Simulation summary

* Li₃MoO₃F₃ [R3, No. 146]: revTPSS (remark: doubtful: it includes the strain energy of another functional's geometry) ΔHf -2.48 eV atom⁻¹
* Zr₂S₂SeTe [P3m1, No. 156]: r2SCAN+rVV10 volume per atom 25.5 Å³ per atom
* LaRuRh [Imma, No. 74]: OFR2 (remark: doubtful: it includes the strain energy of another functional's geometry) ΔHf -0.42 eV atom⁻¹
* Pb₆S₅Se [P3̄m1, No. 164]: r2SCAN+SOC volume per atom 26.9 Å³ per atom
* InGeCrF₆ [P3, No. 143]: TM electron effective mass 1.46 m_0
* Ca₃AlO [Pm3̄m, No. 221]: PBEsol+D3(BJ) volume per atom 21.0 Å³ per atom
* SrCa3Cu [Pm-3m]: BEEF-vdW (remark: without LO-TO splitting) ω_max(Γ) 192 cm^-1
* Hf4PtCu [P4/mmm]: r2SCAN-L ΔHf -0.44 eV atom⁻¹
* HgGaAlTe₂SSe [P1, No. 1]: r2SCAN volume per atom 28.7 Å³ per atom
* Ba₂Cu₂MnO₂Se₂ [I4/mmm, No. 139]: PBEsol+DMFT largest screened d-shell local moment in the paramagnetic phase 4.701 μB, maximum equal-time d-shell moment 4.730 μB
* NiSn [P6₃/mmc, No. 194], ε_[0001] = +0.75%, uniaxial: r2SCAN average transverse strain -0.244 %
* ordered Cd₀.₂Zn₀.₈Se [R3m, No. 160]: LDA volume per atom 22.9 Å³ per atom
* MnPt5 [Cmmm], -2% biaxial strain in the (010) plane: PBEsol lowest zone-centre optic mode frequency (negative when imaginary) 95.58 cm^-1
* ordered Mg₀.₇₅Zn₀.₂₅Se [R3̄m, No. 166], 7.5 GPa: PBEsol (remark: without LO-TO splitting) ω_max(Γ) 359 cm^-1
* BeAl₂Te₃Se [P1, No. 1]: OFR2 volume per atom 26.8 Å³ per atom
* ordered Ba₀.₅Sr₀.₅Cu [P4/mmm, No. 123]: PBEsol D(E) averaged from about 0.2 eV below to about 0.2 eV above EF 0.781 states/eV per atom, mean Fermi velocity ⟨vF⟩ 4.412 10⁵ m/s, Voigt–Reuss–Hill shear modulus 16.46 GPa, aggregate Young's modulus Y (VRH) 41.99 GPa, c11 53.32 GPa, c12 19.01 GPa
* Ba₂AuAs [R3̄m, No. 166]: PBEsol (remark: doubtful) static dielectric constant κ 21.1
* HgZn₃SeTe₃ [Amm2, No. 38]: MS0 electron effective mass 0.07 m_0
* rock-salt cadmium sulfide, ε_[001] = +3%, uniaxial: PBEsol volume per atom 19.9 Å³ per atom [lab value: unstrained CdS (F-43m): volume = 24.81 Å³/atom (diffraction)]
* SrCr₂C₂ [I4/mmm, No. 139], (001) biaxial strain, ε = -0.5%: r2SCAN+rVV10 magnetic moment per atom 0.74 μB per atom
* CaAuSi [P4/nmm], on the lattice of CaRhSi: PBEsol ab-plane electron-phonon resistivity at 300 K 35.90 uOhm cm, c-axis electron-phonon resistivity at 300 K 80.44 uOhm cm, electron-phonon coupling parameter 0.420, electronic mean free path ℓ at 300 K 4.476 nm
* Pd9Ag2Au [P-3m1]: HSE06 volume per atom 15.5 Å³ per atom
* SrPdSi₃ [I4mm, No. 107]: mBEEF ΔHf -0.48 eV atom⁻¹
* InNiVBr₆ [P312, No. 149]: optB86b-vdW (remark: not the ground state; doubtful: it includes the strain energy of another functional's geometry) ΔHf -0.89 eV atom⁻¹
* MgYPdRh [F-43m]: PBEsol bulk modulus 111 GPa
* ZnAl2SnBi4 [I-42m]: PET-OMAD-S (machine-learned potential) c44 23.88 GPa, Voigt-Reuss-Hill Poisson ratio ν_VRH 0.303, longitudinal wave speed cL in a polycrystal 3.055 km s⁻¹, shear sound speed (polycrystalline) 1.623 km s⁻¹, Debye temperature ΘD from the average sound velocity 168.3 K
* Sr₂ScO₃H [I4mm, No. 107], cell parameters taken from Sr₂AlO₃H: HSE06 calculated energy gap 5.21 eV
* ScZrRuCo [P4mm], -2.4% biaxial strain in the (100) plane: PBEsol lowest zone-centre optic mode frequency (negative when imaginary) 118.6 cm^-1
* Mg2La2Ag3AuAl2 [C2]: SevenNet-0 (machine-learned potential) volume per atom 22.7 Å³ per atom
* ScGa₂AlN₄ [P4̄2m, No. 111], (100) biaxial strain, ε = -2.4%: PET-OMat-S (machine-learned potential) strain energy per atom 9.482 meV per atom, average of the two in-plane principal stresses (tension taken as positive) -5.348 GPa
* AuCoS₂ [P6₃/mmc, No. 194]: r2SCAN ΔHf -0.47 eV atom⁻¹
* Cu₃BiS₄ [I4̄2m, No. 121]: PET-OMAD-S (machine-learned potential) ΔHf -0.26 eV atom⁻¹